Simulation summary

Crystal	Space group	System	Theory	Remark	Formation energy per atom [eV atom⁻¹]	experimental value
monoclinic PtHfS2Te2	Pm	-	SevenNet-l3i5 (machine-learned potential)	doubtful: it includes the strain energy of another functional's geometry	-0.7	-
orthorhombic GeSiO4	C222_1	-	LDA	doubtful: it includes the strain energy of another functional's geometry	-2.4	-
SrPbNiWO6	F-43m	-	r²SCAN	-	-2.2	-
trigonal Sc9B3InSn2	P-3m1	-	PBEsol	-	-0.6	-
orthorhombic VTiSi4	Amm2	-	SevenNet-0 (machine-learned potential)	-	-0.5	-
monoclinic AlTlBr4	C2/m	-	LDA	doubtful: it includes the strain energy of another functional's geometry	-1.2	-
PdNi	P-6m2	-	PBE	-	0.1	-
ZrTi2HfSe7Te	-	2D form	MACE-MPA-0 (machine-learned potential)	-	-1.2	-
Sn3Si3Ge2	P1	-	SevenNet-0 (machine-learned potential)	-	0.2	-
monoclinic GaIn5Se6	Cm	2D form, 1L	PET-OMAD-S+D3(BJ) (machine-learned potential)	-	-0.3	-
monoclinic In2Sc3N5	C2/m	-	LDA	doubtful: it includes the strain energy of another functional's geometry	-1.3	-
monoclinic Cu2NbTi	P2/m	-	r²SCAN	doubtful: it includes the strain energy of another functional's geometry	0.0	-
trigonal GaInBAs3	P3m1	-	PET-OMAD-S (machine-learned potential)	-	0.1	-
orthorhombic InNi2Sb	Pmn2_1	-	AM05	-	-0.1	-
A15 Nb3Pb	Pm-3n	-	MACE-MPA-0 (machine-learned potential)	-	0.1	formation enthalpy -41.6 kJ/mol (high-temperature direct synthesis calorimetry)
hexagonal Tl2Ba	P6_3/mmc	-	PBEsol	-	-0.5	-
hexagonal Sn2KAsBr2	P-6m2	-	PET-OMAD-S (machine-learned potential)	-	-0.8	-
orthorhombic CdCaF4	Pmmn	-	r²SCAN	doubtful: it includes the strain energy of another functional's geometry	-3.4	-
monoclinic VAlSe2Te2	Pm	-	PBE+D3(BJ)	-	-0.4	-
anatase HfO2	-	-	r²SCAN	doubtful: it includes the strain energy of another functional's geometry	-3.9	HfO2 (phase not stated): formation enthalpy -273.6 kcal/mol (298.15 K, combustion calorimetry)
orthorhombic CdZn3Te2Se2	Fmm2	-	PBE	-	-0.5	-
tetragonal GaAlLi2Te4	I-4	-	PBEsol	-	-0.6	-
monoclinic BaSrSbVO6	Pm	-	revPBE	-	-2.3	-
monoclinic HfGeSi4N8	Pm	-	PBE	doubtful	-0.9	-